Calculated properties

compound	symmetry	system	measured	method	remark	result
GaMo₂B₂	Cmmm, no. 65	-	-	r2SCAN	-	density ρ 8.50 g/cm3; ΔE vs. competing phases 113 meV atom⁻¹; atomisation energy per atom 5.61 eV/atom; total density of states (TDOS) at EF 0.44 per eV per atom
OsWNb₃ (112̄6) surface	R3̄m, no. 166	-	-	r2SCAN	-	γ_surf 3.23 J m⁻²
C49 TiSi₂	Cmcm, no. 63	-	TiSi2 (C49, Cmcm): Young's modulus = 142 GPa (film, wafer curvature); TiSi2 (Fddd): shear modulus = 116.9 GPa (single crystal, Hill average of Nakamura's measured elastic constants)	PBEsol	-	rigidity modulus 116 GPa; elastic modulus 273 GPa
WLiP	Pmmn, no. 59	-	-	r2SCAN	-	formation energy per atom -0.45 eV/atom
TiNdSbO₆	P1̄, no. 2	-	-	HSEsol	-	density ρ 5.87 g/cm3
IrPd₂Te₃ (001) surface	Pnma, no. 62	slab: large	-	RPBE	-	DFT (RPBE) adsorption energy for H* -0.34 eV; DFT (RPBE) adsorption energy for S* -0.04 eV; hydrogen adsorption energy minus sulfur adsorption energy calculated with the RPBE functional -0.29 eV
WAgO₃	Pm3̄m, no. 221	-	-	r2SCAN	-	formation energy per atom -1.61 eV/atom
In₂AuLi (111) surface	Fm3̄m, no. 225	-	-	r2SCAN+rVV10	perhaps lowered by a distortion	γ_surf 0.60 J m⁻²
CoTc₃	R3̄m, no. 166	-	-	r2SCAN	the magnetic order is undecided	site magnetic moment (max.) 0.94 μ_B; net magnetization 0.13 T; absolute spin polarisation at the Fermi level 29 %; FM stabilisation energy against the most favourable competing order 4 meV per magnetic atom
wadsleyite (Mg₂SiO₄)	-	-	Mg2SiO4 (forsterite, Pnma): band gap = 8.4 eV (single crystal)	HSE06	-	calculated band gap Eg 6.66 eV
Ta₂HfGe	P4₂/n, no. 86	-	-	r2SCAN+rVV10	-	magnetization M 0.00 μB per atom
NbTaO₅	P2₁/m, no. 11	-	-	HSE06	-	calculated band gap Eg 3.66 eV
InBi₃S₆	R3m, no. 160	Hᵢ defect	-	the study of a defect in DD-RSH-CAM (with r2SCAN+rVV10's lattice and size correction)	-	ΔE_form(H_i, q = +1, EF = E_VBM) from DD-RSH-CAM with a H₂(g) reservoir -0.10 eV
Co₃CaAs₈O₁₆	P2/m, no. 10	-	-	r2SCAN+U	-	formation energy per atom -1.50 eV/atom
Hf₂ScLiS₆	P3̄1m, no. 162	-	-	r2SCAN	-	formation energy per atom -1.88 eV/atom
P₃N₃F₆	Pnma, no. 62	-	density = 2.237 g/cm³ (orthorhombic, 293 K)	r2SCAN+rVV10	-	density ρ 2.49 g/cm3; ΔE vs. competing phases 12 meV atom⁻¹; atomisation energy per atom 4.48 eV/atom
Ba₄GeO₆	R3̄c, no. 167	-	-	r2SCAN	-	calculated band gap Eg 2.70 eV
AgTe (101̄3) surface	P3̄m1, no. 164	-	-	r2SCAN+D4	-	γ_surf 0.11 J m⁻²
V₄O	P4/nmm, no. 129	-	-	r2SCAN	-	magnetization M 0.00 μB per atom
Sn₁₂IrK₃	Fm3̄, no. 202	-	-	a learned potential, on slabs that it relaxed and DFT didn't	-	⟨γ⟩_Wulff (MLIP-relaxed slabs, not DFT-relaxed) 0.20 J m⁻²; area fraction of the dominant facet family in the Wulff shape (MLIP-relaxed slabs, no DFT relaxation) 48 %; flatness of the Wulff construction from slabs optimized with a machine-learned interatomic potential and not with DFT 1; elongation of the Wulff construction from slabs optimized with a machine learning interatomic potential but not with DFT 1; equilibrium morphology sphericity (slabs optimised by ML potential, not by DFT) 0.95
In₃KCl₄ (011̄2) surface	R3m, no. 160	-	-	r2SCAN+rVV10	-	γ_surf 0.26 J m⁻²
NbFeSb	F-43m	-	-	r2SCAN	-	volume per atom 17.3 Å³ per atom
W₆GaInTe₆	P6̄, no. 174	-	-	r2SCAN	-	formation energy per atom -0.06 eV/atom
La2Ir2O7	Fd-3m	(110) surface	-	r2SCAN	-	γ_surf 1.22 J m⁻²